Computed values

r²SCAN gives Sc2FeSi2 (Immm) a formation energy of -0.67 eV per atom.
r2SCAN+rVV10 predicts that MnSe4Te (C2/m, no. 12) has a formation energy of -0.30 eV per atom.
r²SCAN gives BaMg3Sn2 (C2/m, no. 12) a formation energy of -0.47 eV per atom.
r2SCAN+U+rVV10 gives Cl8Fe2SnTl (P1, no. 1) a formation energy of -1.11 eV per atom.
r²SCAN predicts that Sc2FeRh5 (Pbam) has a formation energy of -0.63 eV per atom.
r²SCAN gives AlLaNi2 (P63/mmc, no. 194) a formation energy of -0.49 eV per atom.
r²SCAN predicts that Cr4HfV (F-43m, no. 216) has a formation energy of 0.17 eV per atom.
r²SCAN predicts that O6PuSr3 (R-3, no. 148) has a formation energy of -3.07 eV per atom. Experiment gives O6PuSr3 (phase not stated) a formation enthalpy of -3042.1 kJ/mol (single crystal, 298.15 K).
r²SCAN gives Al6Cu6Zr (Immm, no. 71) a formation energy of -0.37 eV per atom.
r²SCAN gives HfMn2Ti (Fm-3m, no. 225) a formation energy of -0.04 eV per atom.
r²SCAN gives PdSn2Sr (R-3m, no. 166) a formation energy of -0.69 eV per atom.
r²SCAN gives Ba4MnN4 (P-1, no. 2) a formation energy of -0.71 eV per atom.
r²SCAN predicts that In5Mg8Rh (I-4, no. 82) has a formation energy of -0.13 eV per atom.
r²SCAN predicts that GeMo3Nb3Sn (R3, no. 146) has a formation energy of -0.23 eV per atom.
r²SCAN gives IrPdV2 (P4/mmm, no. 123) a formation energy of -0.38 eV per atom.
r2SCAN+U gives Na2HgMnCl6 (P21/c) a formation energy of -1.53 eV per atom.
r2SCAN+rVV10 predicts that Br6HgRu (C2/m, no. 12) has a formation energy of -0.40 eV per atom.
r2SCAN+U+rVV10 gives Br6FeIr (P-31c, no. 163) a formation energy of -0.53 eV per atom.
r²SCAN gives Au4GaMg (Cmmm, no. 65) a formation energy of -0.29 eV per atom.
r²SCAN predicts that Ca6MgNi (R-3m) has a formation energy of 0.05 eV per atom.
r²SCAN predicts that ZrMoAl (Imma) has a formation energy of -0.36 eV per atom.
r²SCAN gives Mo2Mn4Ga3C3 (C2/c) a formation energy of -0.14 eV per atom.
r2SCAN+rVV10 predicts that CsPo4Rb2Ta (I-42m, no. 121) has a formation energy of -0.70 eV per atom.
r2SCAN+U gives F7V2 (P21, no. 4) a formation energy of -3.01 eV per atom.
r²SCAN gives Ho3N8Tm5 (R-3m, no. 166) a formation energy of -2.10 eV per atom.
r²SCAN gives TiVS3 (P21/m) a formation energy of -1.42 eV per atom.
r2SCAN+rVV10 gives BaCeAlS4 (P21/m) a formation energy of -2.08 eV per atom.
r²SCAN gives BFe6Nb2 (I4/mmm, no. 139) a formation energy of 0.11 eV per atom.
r²SCAN gives CaZn(AsO4)F (C2/c) a formation energy of -2.30 eV per atom.
r2SCAN+rVV10 predicts that AsCl3Eu2Yb (P4/mmm, no. 123) has a formation energy of -2.29 eV per atom.
r²SCAN predicts that Rh9RuTi2 (P4/mmm, no. 123) has a formation energy of -0.44 eV per atom.
r²SCAN gives Ag3AsSe3 (C2/c, no. 15) a formation energy of -0.15 eV per atom. In the lab, Ag3AsSe3 (R3c) shows a formation enthalpy of -101.8 kJ/mol (powder, 298 K, EMF with solid electrolyte).